Simulation summary

When tetragonal NbWO$_5$ [I4mm] is calculated with SevenNet-l3i5 (machine-learned potential) (remark: without LO-TO splitting), the highest phonon wavenumber at q = 0 (without LO–TO splitting) is 800 cm^-1.
When rhombohedral InSbSe$_3$ [R3m] is calculated with r²SCAN+D3(BJ) (remark: without LO-TO splitting), the highest phonon wavenumber at q = 0 (without LO–TO splitting) is 211 cm^-1.
In experiments on unstrained Se (P3221), the highest zone-centre phonon is 237 cm⁻¹ (Raman-active A1 mode). We ran PBE+D3(BJ) on Se [P3121] (+2% uniaxial strain along [0001]) (remark: without LO-TO splitting) and found that its highest phonon wavenumber at q = 0 (without LO–TO splitting) is 197 cm^-1.
When rhombohedral B$_2$NP [R3m] ((11$\bar{2}$0) plane strained biaxially by +1.6%, remaining dimensions unchanged) is calculated with GFN1-xTB (tight binding) (remark: without LO-TO splitting), the highest phonon wavenumber at q = 0 (without LO–TO splitting) is 912 cm^-1.
When tetragonal MgAg$_2$SnS$_4$ [I$\bar{4}$] is calculated with PET-OMAD-S (machine-learned potential) (remark: without LO-TO splitting), the highest phonon wavenumber at q = 0 (without LO–TO splitting) is 342 cm^-1.
We ran r²SCAN on a freestanding sheet of AgBiPCl (biaxially strained in plane by +2%) (remark: without LO-TO splitting) and found that its highest phonon wavenumber at q = 0 (without LO–TO splitting) is 297 cm^-1.
We ran PET-OMAD-S (machine-learned potential) on trigonal Sn$_4$Ge$_7$Si [P3m1] (remark: without LO-TO splitting) and found that its highest phonon wavenumber at q = 0 (without LO–TO splitting) is 350 cm^-1.
When ZnSnO3 [R32] is calculated with SevenNet-0 (machine-learned potential) (remark: without LO-TO splitting), the highest phonon wavenumber at q = 0 (without LO–TO splitting) is 617 cm^-1.
We ran GGA-PBE on cubic GeSi$_7$ [P$\bar{4}$3m] ((001) biaxial strain, ε = -1.2%) (remark: without LO-TO splitting) and found that its highest phonon wavenumber at q = 0 (without LO–TO splitting) is 500 cm^-1.
We ran GGA-PBEsol on trigonal CdZnS$_2$ [P3m1] ((0001) biaxial strain, ε = +1%) (remark: without LO-TO splitting) and found that its highest phonon wavenumber at q = 0 (without LO–TO splitting) is 322 cm^-1.
We ran GGA-PBE on marcasite-type RuAs2 [Pnnm] (remark: without LO-TO splitting) and found that its highest phonon wavenumber at q = 0 (without LO–TO splitting) is 292 cm^-1.
When tetragonal LiNaO [P4/nmm] is calculated with GGA-PBEsol (remark: without LO-TO splitting), the highest phonon wavenumber at q = 0 (without LO–TO splitting) is 589 cm^-1.
When orthorhombic Sn$_4$SSe$_2$Te [Pmmm] is calculated with GGA-PBEsol (remark: without LO-TO splitting), the highest phonon wavenumber at q = 0 (without LO–TO splitting) is 166 cm^-1.
Measurements on unstrained GaN (P63mc) find a highest zone-centre phonon of 692 cm⁻¹ (300 K, inelastic x-ray scattering). We ran GGA-PBEsol on GaN ((11$\bar{2}$0) biaxial strain, ε = +3%) (remark: without LO-TO splitting) and found that its highest phonon wavenumber at q = 0 (without LO–TO splitting) is 628 cm^-1.
When tetragonal Ti$_2$PdZn [P4/mmm] is calculated with MACE-MPA-0 (machine-learned potential) (remark: without LO-TO splitting), the highest phonon wavenumber at q = 0 (without LO–TO splitting) is 211 cm^-1.
We ran LDA on hexagonal CsBa$_2$PCl$_2$ [P$\bar{6}$m2] (remark: without LO-TO splitting) and found that its highest phonon wavenumber at q = 0 (without LO–TO splitting) is 250 cm^-1.
When orthorhombic Al$_4$PSb$_3$ [Pmm2] is calculated with PET-OMat-S (machine-learned potential) (remark: without LO-TO splitting), the highest phonon wavenumber at q = 0 (without LO–TO splitting) is 385 cm^-1.
When B2 TiPt [Pm-3m] is calculated with MEAM (force field) (remark: without LO-TO splitting), the highest phonon wavenumber at q = 0 (without LO–TO splitting) is 262 cm^-1.
When trigonal CdHg$_2$Te$_3$ [P3m1] is calculated with GGA-PBEsol (remark: without LO-TO splitting), the highest phonon wavenumber at q = 0 (without LO–TO splitting) is 147 cm^-1.
We ran GGA-PBEsol on trigonal SrCa$_2$F$_6$ [P$\bar{3}$m1] ((0001) biaxial strain, ε = -3.6%) (remark: without LO-TO splitting) and found that its highest phonon wavenumber at q = 0 (without LO–TO splitting) is 392 cm^-1.
When rhombohedral Ti$_3$VC$_2$N$_2$ [R$\bar{3}$m] is calculated with GFN1-xTB (tight binding) (remark: without LO-TO splitting), the highest phonon wavenumber at q = 0 (without LO–TO splitting) is 581 cm^-1.
In the lab, YInO3 (P63cm) shows a highest zone-centre phonon of 611 cm⁻¹ (powder, 295 K, Raman). We ran GGA-PBEsol on YInO3 [R3c] (remark: without LO-TO splitting) and found that its highest phonon wavenumber at q = 0 (without LO–TO splitting) is 578 cm^-1.
We ran GGA-PBE on LuGa3 [Pm-3m] (+4.5% uniaxial strain along [111], other dimensions held) (remark: without LO-TO splitting) and found that its highest phonon wavenumber at q = 0 (without LO–TO splitting) is 168 cm^-1.
When hexagonal KNbSe$_2$ [P6$_3$/mmc] ((0001) biaxial strain, ε = -3%) is calculated with PET-OMAD-S (machine-learned potential) (remark: without LO-TO splitting), the highest phonon wavenumber at q = 0 (without LO–TO splitting) is 314 cm^-1.
We ran SevenNet-l3i5+D3(BJ) (machine-learned potential) on AgCuCr2O4 [C2/m] (remark: without LO-TO splitting) and found that its highest phonon wavenumber at q = 0 (without LO–TO splitting) is 617 cm^-1.
We ran MACE-MPA-0 (machine-learned potential) on Co2P [Fm-3m] (on the lattice of Rh2P) (remark: without LO-TO splitting) and found that its highest phonon wavenumber at q = 0 (without LO–TO splitting) is 244 cm^-1.
When B3N2As [P-6m2] is calculated with rev-vdW-DF2 (remark: without LO-TO splitting), the highest phonon wavenumber at q = 0 (without LO–TO splitting) is 1400 cm^-1.
We ran PET-OMat-S (machine-learned potential) on CoIrGeSi [Pmm2] (remark: without LO-TO splitting) and found that its highest phonon wavenumber at q = 0 (without LO–TO splitting) is 327 cm^-1.
We ran LDA on orthorhombic Sc$_2$AlN$_3$ [Immm] (remark: without LO-TO splitting) and found that its highest phonon wavenumber at q = 0 (without LO–TO splitting) is 643 cm^-1.
When HfGeO4 [P-4m2] is calculated with SevenNet-0 (machine-learned potential) (remark: without LO-TO splitting), the highest phonon wavenumber at q = 0 (without LO–TO splitting) is 703 cm^-1.
We ran LDA on CaMgAsI [Pmm2] (remark: without LO-TO splitting) and found that its highest phonon wavenumber at q = 0 (without LO–TO splitting) is 346 cm^-1.
When cubic K$_2$MgSiO$_4$ [F$\bar{4}$3m] is calculated with MACE-MPA-0 (machine-learned potential) (remark: without LO-TO splitting), the highest phonon wavenumber at q = 0 (without LO–TO splitting) is 947 cm^-1.